Calculated properties

[GW (G₀W₀@PBEsol)] SnSi2Ge3 [Imm2]: theoretical energy gap = 0.68 eV
[LDA] tetragonal ordered W0.5Mo0.5O3 [P4mm, no. 99]: wavenumber of the lowest-lying optical phonon at the Brillouin zone centre (negative if imaginary) = -802.6 cm^-1
[PET-MAD-S 1.6 (machine-learned potential)] ZrO2 [P42/nmc], at 8 GPa (remark: without LO-TO splitting): maximum zone-center phonon frequency (no LO-TO splitting) = 676 cm^-1; vs measured: ZrO2 (tetragonal, P42/nmc) at ambient pressure: highest zone-centre phonon = 648 cm⁻¹ (powder, Raman spectroscopy)
[GFN1-xTB (tight binding)] Si2CGe [I-42d], -1.5% biaxial strain in the (100) plane: atomic volume = 15.9 Å³ per atom
[HSE06+D4] monoclinic InGaO3 [Cm, no. 8], (010)-plane biaxial strain: -2.4%, cell clamped out of plane: theoretical direct band gap = 3.471 eV; vs measured: unstrained InGaO3 (β-Ga2O3 type, C2/m): band gap = 3.3 eV (approximate)
[PET-OMat-S (machine-learned potential)] Ta3WSi8 [C2] (remark: doubtful): atomic volume = 14.8 Å³ per atom
[PBEsol] trigonal Pd3AgCoIn [P3m1, no. 156]: theoretical energy gap = 0.00 eV
[PBEsol] Ni4Al3Pt [Im-3m]: atomic volume = 12.1 Å³ per atom
[PET-OMat-S+D3(BJ) (machine-learned potential)] α-AlF3 [R-3c]: bulk modulus = 41 GPa; vs measured: bulk modulus = 53.06 GPa (powder, 295 K, diamond-anvil X-ray diffraction)
[rSCAN] tetragonal Fe3Co3Ga2C [P4mm, no. 99], at a pressure of 3 GPa: electronic density of states near the Fermi level (within about 0.2 eV) = 0.555 states/eV per atom, spin polarisation in the vicinity of the Fermi level = -16.25 %, maximum local spin moment = 2.779 μB
[PBEsol+U] hexagonal MgCuO2 [P-6m2, no. 187], +1% equibiaxial strain in (0001): atomic volume = 11.1 Å³ per atom
[HSEsol] monoclinic Cd2MnZnTe4 [Cm, no. 8]: magnetization M = 0.62 μB/atom